First-principles data

## Ga$_{2}$S$_{3}$ (gallium sulfide) in I$\bar{4}$, #82
r2SCAN+rVV10 results
bulk modulus B$_{0}$: 43 GPa
measured: Ga2S3 (Cc): bulk modulus 47 GPa (powder, high-pressure X-ray diffraction)

## TaTi$_{2}$CN$_{2}$ in I4/mmm, #139
r²SCAN results
shear modulus G: 213 GPa
Young's modulus: 519 GPa